{"compound": "NaMnRhF6", "space_group": "P42nm", "method": "r²SCAN", "magnetic moment per atom [μ_B/atom]": 0.00}
{"compound": "Co6 Nb7", "space_group": "R-3m", "method": "PBE", "mean atomic volume [Å³ per atom]": 14.3}
{"compound": "Se3 Sn1 Te1 Zr1", "space_group": "P3m1", "method": "r2SCAN+rVV10", "DOS within ~0.2 eV of EF [states/eV per atom]": 0.113}
{"compound": "Pb2FeTaO6", "space_group": "Fm-3m", "system": "+1% uniaxial strain along [111]", "method": "r²SCAN", "remark": "not the ground state", "cell length a [Å]": 8.012, "density ρ [g/cm³]": 9.650, "mean nearest-neighbour (NN) spacing [Å]": 2.156, "shortest Ta–neighbor distance in the first coordination shell [Å]": 1.986, "longest Ta bond length in the first coordination shell [Å]": 1.986, "mean transverse normal strain [%]": -0.295}
{"compound": "S1 Se1 W1", "space_group": "P-6m2", "system": "+1.5% (0001) biaxial strain", "method": "PBE0@PBE", "calculated lowest direct band-gap energy E_dir [eV]": 2.420, "expt.": "S1 Se1 W1 (alloy, P63/mmc): optical gap 1.77 eV (1 layer, micro-photoluminescence peak)"}
{"compound": "Cu2 Pb1 S2", "space_group": "I4/mmm", "method": "PET-OMat-S (machine-learned potential)", "frequency of the lowest Γ-point optical mode (negative values denote imaginary frequencies) [cm^-1]": -41.68}
{"compound": "SrMg2Tl", "space_group": "P4/mmm", "method": "PBEsol", "remark": "without LO-TO splitting", "highest optical phonon frequency at Γ [cm^-1]": 204}
{"compound": "ordered Ba0.5Ca0.5ZrO3", "space_group": "Cmmm", "method": "PBE", "remark": "without LO-TO splitting", "highest optical phonon frequency at Γ [cm^-1]": 737}